SevenNet-0 (machine-learned potential) run on Ga2Ge2O7 (C2/m, #12) finished: average volume per atom = 11.7 Å3/atom
GGA-PBEsol run on LaTiMnB2 (F222) finished: average volume per atom = 14.7 Å3/atom
GGA-PBEsol run on Zr3TaSi4C8 (P1) finished: average volume per atom = 12.4 Å3/atom
PET-OMAD-S (machine-learned potential) run on Al2Ga2SeTe5 (P1) finished: average volume per atom = 29.7 Å3/atom
r²SCAN+SOC run on MgPd2 (Pnma, #62) finished: average volume per atom = 15.3 Å3/atom
r²SCAN run on CuAlSeTe (Cc, #9) finished: average volume per atom = 24.4 Å3/atom
HSE run on La2Cd3Ga2 (C2/m, #12) finished: average volume per atom = 24.9 Å3/atom
r²SCAN run on CeIr2Sn2 (P4/nmm, #129) (remark: doubtful) finished: average volume per atom = 21.6 Å3/atom [measured: volume = 20.33 Å³/atom (diffraction)]
r²SCAN run on Ti3Ir2In3 (P-62m, #189) finished: average volume per atom = 17.7 Å3/atom
PET-OMat-S (machine-learned potential) run on Hf2TiPt2NiAl3 (Amm2, #38) finished: average volume per atom = 16.5 Å3/atom
rev-vdW-DF2 run on CuC4N3 (Ima2, #46) finished: average volume per atom = 14.0 Å3/atom
HSE run on Mg2CuAs2O8 (P-1) finished: average volume per atom = 12.1 Å3/atom
MACE-MPA-0 (machine-learned potential) run on Sn3SiSeO7 (C2, #5) finished: average volume per atom = 14.6 Å3/atom
GGA-PBEsol run on TaNb3Ru5Co (Cm, #8) finished: average volume per atom = 14.8 Å3/atom
r²SCAN run on ordered Mg0.25Cd0.75S (P-4m2, #115) finished: average volume per atom = 24.7 Å3/atom
r²SCAN+SOC run on LaIr4Ge6 (I-42m) finished: average volume per atom = 18.2 Å3/atom
AM05 run on CaAgCuSi2 (I-4m2, #119) finished: average volume per atom = 17.3 Å3/atom
GGA-PBEsol run on RuPt5 (Amm2) finished: average volume per atom = 14.8 Å3/atom
r²SCAN+rVV10 run on W4ReMo3Sn4 (Amm2, #38) finished: average volume per atom = 18.4 Å3/atom
r²SCAN run on CuMnNiGeO6 (R3, #146) (remark: not the ground state) finished: average volume per atom = 9.6 Å3/atom
SevenNet-l3i5 (machine-learned potential) run on ordered Zn0.375Cd0.625S (Pm, #6) finished: average volume per atom = 23.8 Å3/atom
r²SCAN run on PtPd3 (P-6m2) finished: average volume per atom = 15.0 Å3/atom
GGA-PBEsol run on Cd3Se2Te (Cc, #9) finished: average volume per atom = 30.0 Å3/atom
GGA-PBEsol run on Pd2AuZn (Fm-3m, #225) finished: average volume per atom = 14.9 Å3/atom